First-principles data

According to HSE06, the v_As⁰ defect (site 4 of 4) in InGa₅P₂As₄ (Pmm2, No. 25) (24-atom cell) has a computed widest gap near the Fermi level of 0.217 eV and a computed gap between filled and empty levels of 0.000 eV. According to HSE06, the Al_Cd defect in Fr₂CdSe₂ (Ibam, No. 72) (1 in 6) has a computed widest gap near the Fermi level of 2.242 eV and a computed gap between filled and empty levels of 0.000 eV. At the PBEsol level, Na₂CoF₂Cl₂ (C2/m, No. 12) shows a computed widest gap near the Fermi level of 0.896 eV and a computed gap between filled and empty levels of 0.000 eV. Measurements on undoped MgTa2O6 (P42/mnm) find a band gap of 4.28 eV (absorption edge in optical transmission). According to SCAN+rVV10, the Sb_Ta defect in magnesium tantalate (P4₂/mnm, No. 136) (1 in 8) has a computed widest gap near the Fermi level of 3.291 eV and a computed gap between filled and empty levels of 3.291 eV. According to HSE06, gallium vanadate (Cmcm, No. 63) has a computed widest gap near the Fermi level of 4.878 eV and a computed gap between filled and empty levels of 4.878 eV. According to HSE06, Cd10SSe5Te4 (P1) has a computed widest gap near the Fermi level of 0.962 eV and a computed gap between filled and empty levels of 0.962 eV. When undoped AlN (P63mc) is measured, the band gap is 5.9 eV. According to SG4, the Cl_N defect in wurtzite aluminum nitride (1 in 36) has a computed widest gap near the Fermi level of 3.748 eV and a computed gap between filled and empty levels of 0.000 eV. According to HSE12, In₇NP₆ (Imm2, No. 44) has a computed widest gap near the Fermi level of 0.706 eV and a computed gap between filled and empty levels of 0.706 eV. According to r2SCAN, the Pt_Zn defect in ilmenite-type zinc metasilicate (25% Pt) has a computed widest gap near the Fermi level of 1.762 eV and a computed gap between filled and empty levels of 1.762 eV. At the HISS level, Te₂O₃F₂ (P1̄, No. 2) shows a computed widest gap near the Fermi level of 5.455 eV and a computed gap between filled and empty levels of 5.455 eV. At the HSE06 level, the Cd_Ga defect in Sc₂GaAlN₄ (Pm, No. 6) (1 in 4) shows a computed widest gap near the Fermi level of 2.320 eV, a computed gap between filled and empty levels of 1.187 eV, a net spin moment of the cell of 1 μB and a largest spin moment on one atom of 0.551 μB. At the LC-ωPBE level, MgCd₄S₅ (I4̄, No. 82) shows a computed widest gap near the Fermi level of 7.396 eV and a computed gap between filled and empty levels of 7.396 eV.